[PBEsol] zinc-blende ZnSe in #216, zinc-site gallium, 1 of 16 replaced: lattice parameter a = 5.669 Å, average distance from the impurity site to the 4 nearest atoms = 2.555 Å, ΔV/V (per-atom volumes) = 1.574 %
[PBEsol] AlBAs2 in #160: lattice parameter a = 3.678 Å, c-axis length = 18.62 Å, crystallographic density Dx = 4.286 g/cc, mean NN distance = 2.180 Å, minimum distance between any two atoms = 2.072 Å
[PBE] MoRu in P-6m2: lattice parameter a = 2.766 Å, c-axis length = 4.443 Å, crystallographic density Dx = 11.11 g/cc, mean NN distance = 2.736 Å, minimum distance between any two atoms = 2.736 Å
[PBEsol] rock-salt TiN, nitrogen-site carbon, 1 of 16 replaced: lattice parameter a = 4.209 Å, average distance from the impurity site to the 6 nearest atoms = 2.091 Å, ΔV/V (per-atom volumes) = 0.364 %
[PBEsol] α-LiFeO2-type LiInO2: lattice parameter a = 4.337 Å, c-axis length = 9.273 Å; vs measured: a = 4.312, c = 9.342 Å (single crystal, diffraction)
[PBEsol] SiGe in #9: lattice parameter a = 7.871 Å, b lattice parameter = 15.71 Å, c-axis length = 6.801 Å
[PBEsol] SnC in #186, +0.8% biaxial strain in the (0001) plane: lattice parameter a = 3.585 Å, c-axis length = 11.59 Å
[PBEsol] InGa5P6 in #8: lattice parameter a = 6.748 Å, b lattice parameter = 11.69 Å, c-axis length = 6.748 Å
[r2SCAN+D3(BJ)] 1T-NbSe2, niobium-site bismuth, with 11.1% bismuth: lattice parameter a = 3.588 Å, c-axis length = 6.120 Å, average distance from the impurity site to the 6 nearest atoms = 2.780 Å, ΔV/V (per-atom volumes) = 4.229 %
[PBEsol] Ta2Mo2CN3 in #156, molybdenum-site bismuth (site 1 of 2), with 12.5% bismuth: lattice parameter a = 2.950 Å, c-axis length = 11.48 Å, average distance from the impurity site to the 6 nearest atoms = 2.401 Å, ΔV/V (per-atom volumes) = 3.869 %
[r2SCAN] TiNbGe4 in #22: lattice parameter a = 5.015 Å, b lattice parameter = 8.674 Å, c-axis length = 8.821 Å
[PBEsol] Ta2NbC3 in #164: lattice parameter a = 3.142 Å, c-axis length = 7.705 Å, crystallographic density Dx = 12.37 g/cc, mean NN distance = 2.217 Å, minimum distance between any two atoms = 2.211 Å
[PBEsol] bcc K: lattice parameter a = 5.151 Å, crystallographic density Dx = 0.950 g/cc, mean NN distance = 4.461 Å, minimum distance between any two atoms = 4.461 Å; vs measured: a = 5.25 Å (bcc), density = 860 kg/m³, or 0.86 g/cm³ (at STP)
[LDA] AgLiS in #63: lattice parameter a = 4.544 Å, b lattice parameter = 6.418 Å, c-axis length = 7.110 Å, crystallographic density Dx = 4.704 g/cc, mean NN distance = 2.369 Å, minimum distance between any two atoms = 2.351 Å
[PBEsol] TaVP2 in #5, vanadium-site iron (site 2 of 2), with 11.1% iron: lattice parameter a = 4.575 Å, b lattice parameter = 10.98 Å, c-axis length = 7.173 Å, average distance from the impurity site to the 6 nearest atoms = 2.409 Å, ΔV/V (per-atom volumes) = -0.297 %
[LDA] Cd3Ga2SnO8 in #8: lattice parameter a = 18.00 Å, b lattice parameter = 3.316 Å, c-axis length = 5.892 Å, crystallographic density Dx = 6.885 g/cc, mean NN distance = 2.007 Å, lattice parameter β (conventional cell) = 97.10 deg